Computed values

monoclinic NbTe₂ in C2/m, monoclinic was studied in PBEsol+DMFT, where its computed band gap equals 0.00 eV. Experiment gives it a band gap of 0 eV (a metal, no gap).
Within optB86b-vdW, tetragonal Ga₄Pt₅Mn in P4/mmm, tetragonal is found to have a computed band gap of 0.00 eV.
Within SCAN, PbTaNO2 in P4/mmm (on the lattice of BaTaNO2) is found to have a computed band gap of 0.89 eV.
tetragonal InMg₂Rh₃ in P4/mmm, tetragonal was studied in DFT (r2SCAN), where its computed band gap equals 0.00 eV.
Within HSE06+D3, rhombohedral Bi₃SbS₂Te₄ in R3m, rhombohedral (-2.4% isotropic strain within the (0001) plane) is found to have a computed band gap of 1.19 eV.
Within GW (G0W0 from PBE), beta-CsCl is found to have a computed band gap of 7.64 eV. Experiment gives CsCl (CsCl type, Pm-3m) a band gap of 8.3 eV (mostly low-temperature values).
Within DFT (r2SCAN), rhombohedral Ag₃K₂FrSb₂ in R3̄m, rhombohedral (in the unit cell of FrRb₂Ag₃Sb₂) is found to have a computed band gap of 1.45 eV.
monoclinic Mg₄CaSrO₆ in C2/m, monoclinic (+0.5% isotropic strain within the (001) plane) was studied in hybrid DFT (HSE06), where its computed band gap equals 4.94 eV.
Within SOGGA11-X, monoclinic SrN₆ in P2₁/m, monoclinic is found to have a computed band gap of 6.99 eV.
Within hybrid DFT (HSE06), tetragonal CrRaS₂ in P4/nmm, tetragonal (nonmagnetic calculation) is found to have a computed band gap of 0.00 eV.
orthorhombic AuV₅C₂ in Immm, orthorhombic was studied in hybrid DFT (HSE06), where its computed band gap equals 0.00 eV.
monoclinic Ni₇CoSi₂Ge₂ in Pm, monoclinic (15 GPa) was studied in TM, where its computed band gap equals 0.00 eV.
Within evGW0@r2SCAN, monoclinic PtZrS₄ in P2/m, monoclinic (-1% [001] uniaxial strain) is found to have a computed band gap of 1.67 eV.
monoclinic PtHfS₂Se₂ in Cm, monoclinic (in the unit cell of HfSnS₂Se₂) was studied in SCAN+rVV10, where its computed band gap equals 0.66 eV.
Within hybrid DFT (HSE06), stannite-type ZnCu₂GeSe₄ (+3% strain along [110], no Poisson relaxation) is found to have a computed band gap of 0.73 eV. Measurements on unstrained ZnCu2GeSe4 (phase not stated) find a band gap of 1.63 eV (direct).
güggenite (Cu₂MgO₃) (+6.75% shear, axes [001] and [010]) was studied in LAK, where its computed band gap equals 0.00 eV. Experimentally, unstrained Cu2MgO3 (Pmmn) has a band gap of 1.0 eV.
Within r2SCAN0, Li2Ta2SeTe3 in P3m1 (at 4 GPa) is found to have a computed band gap of 1.68 eV.
Within TASK, trigonal ZnCd₂Se₃ in P3m1, trigonal is found to have a computed band gap of 2.06 eV. Measurements on ZnCd2Se3 (alloy, P63mc) find a band gap of 1.99 eV (295 K, photoluminescence).
A sheet of MgI₂ was studied in hybrid DFT (HSE06), where its computed band gap equals 4.63 eV.
Within B3PW91, monoclinic CaO₂ in C2/c, monoclinic is found to have a computed band gap of 5.58 eV.
Within DFT (r2SCAN), Mn2IrO4 in Cmmm is found to have a computed band gap of 0.00 eV.
Cs2InCl5 in P4/mmm was studied in DFT (LDA), where its computed band gap equals 2.75 eV.
Within DFT (PBEsol), orthorhombic FeMnWReTa₄ in Pmm2, orthorhombic is found to have a computed band gap of 0.00 eV.
hexagonal In₃Pd₂Gd in P6/mmm, hexagonal was studied in mBEEF, where its computed band gap equals 0.00 eV.